Simulation summary

At the PBEsol+D3 level, Al$_3$As$_2$Sb in P3m1 (remark: without LO-TO splitting) shows a highest optical phonon frequency at Γ of 377 1/cm. At the rVV10 level, triclinic CuAgTe4O10 in P-1 (remark: without LO-TO splitting) shows a highest optical phonon frequency at Γ of 678 1/cm. According to PET-OMat-S (machine-learned potential), LiSrAs in P$\bar{6}$m2 (remark: without LO-TO splitting) has a highest optical phonon frequency at Γ of 387 1/cm. At the GGA-PBEsol level, BeTe in P4$_2$/mnm (-1% uniaxial strain parallel to [110]) (remark: without LO-TO splitting) shows a highest optical phonon frequency at Γ of 511 1/cm. When BeTe (F-43m) is measured, the highest zone-centre phonon is 461 cm⁻¹ (film, Raman scattering). At the PET-MAD-S 1.6+D3(BJ) (machine-learned potential) level, ZnAl2Se4 in I-42m (remark: without LO-TO splitting) shows a highest optical phonon frequency at Γ of 416 1/cm. According to MACE-MPA-0 (machine-learned potential), Ba$_2$YZrO$_6$ in C2/m (+1.2% (001) biaxial strain) (remark: without LO-TO splitting) has a highest optical phonon frequency at Γ of 655 1/cm. According to rVV10, VSe$_2$ in R$\bar{3}$m (using the TaSe$_2$ cell parameters) (remark: without LO-TO splitting) has a highest optical phonon frequency at Γ of 276 1/cm. At the r²SCAN level, ZnSe in P3m1 (remark: without LO-TO splitting) shows a highest optical phonon frequency at Γ of 246 1/cm. In experiments on ZnSe (zincblende, F-43m), the highest zone-centre phonon is 207 cm⁻¹ (Raman scattering). According to GGA-PBEsol, PbGe$_8$Si$_3$ in P3m1 (remark: without LO-TO splitting) has a highest optical phonon frequency at Γ of 378 1/cm. According to LDA, RhB in P6$_3$/mmc (remark: without LO-TO splitting) has a highest optical phonon frequency at Γ of 591 1/cm. According to PET-MAD-S 1.6 (machine-learned potential), Al$_4$NPAs$_2$ in P$\bar{4}$2m (remark: without LO-TO splitting) has a highest optical phonon frequency at Γ of 507 1/cm. At the GGA-PBEsol level, Ba$_4$Bi$_2$O in I4mm (remark: without LO-TO splitting) shows a highest optical phonon frequency at Γ of 230 1/cm. According to r²SCAN, Sr$_2$ZrTiO$_6$ in C2/m (+0.8% (001) biaxial strain) (remark: without LO-TO splitting) has a highest optical phonon frequency at Γ of 808 1/cm. At the GGA-PBEsol level, BaSnF4 in P4/mmm (remark: without LO-TO splitting) shows a highest optical phonon frequency at Γ of 324 1/cm. Experimentally, BaSnF4 (P4/nmm) has a highest zone-centre phonon of 467 cm⁻¹ (powder, Raman at ambient pressure). According to r²SCAN+D3(BJ)-ATM, Li$_3$NbO$_4$ in I4/mmm (-0.75% (110) biaxial strain) (remark: without LO-TO splitting) has a highest optical phonon frequency at Γ of 704 1/cm. At the SevenNet-l3i5 (machine-learned potential) level, BaSiTeO6 in P-6c2 (remark: without LO-TO splitting) shows a highest optical phonon frequency at Γ of 772 1/cm. According to GGA-PBEsol, LaCoH$_6$ in R$\bar{3}$m (-1.5% (0001) biaxial strain) (remark: without LO-TO splitting) has a highest optical phonon frequency at Γ of 1936 1/cm. At the GGA-PBEsol level, GeS2 in I-42d (remark: without LO-TO splitting) shows a highest optical phonon frequency at Γ of 396 1/cm. At the r²SCAN level, α-rhombohedral B (+0.75% uniaxial strain parallel to [11$\bar{2}$0]) (remark: without LO-TO splitting) shows a highest optical phonon frequency at Γ of 1190 1/cm. According to SevenNet-0 (machine-learned potential), RhCu$_2$Ga in P4/mmm (+1% uniaxial strain parallel to [110]) (remark: without LO-TO splitting) has a highest optical phonon frequency at Γ of 222 1/cm. According to GGA-PBEsol, Al$_2$Se$_5$ in I4/m (+1% biaxial strain in (001), no Poisson relaxation) (remark: without LO-TO splitting) has a highest optical phonon frequency at Γ of 400 1/cm. According to PET-OMAD-S (machine-learned potential), LaPd$_2$Si in R$\bar{3}$m (remark: without LO-TO splitting) has a highest optical phonon frequency at Γ of 296 1/cm. At the r²SCAN level, CrSi2-type TaGe$_2$ (+1.5% shear deformation between [0001] and [1$\bar{1}$00]) (remark: without LO-TO splitting) shows a highest optical phonon frequency at Γ of 250 1/cm. According to PET-OMat-S+D3(BJ) (machine-learned potential), 1T-HfSe2 in P-3m1 (at 1.5 GPa) (remark: without LO-TO splitting) has a highest optical phonon frequency at Γ of 225 1/cm.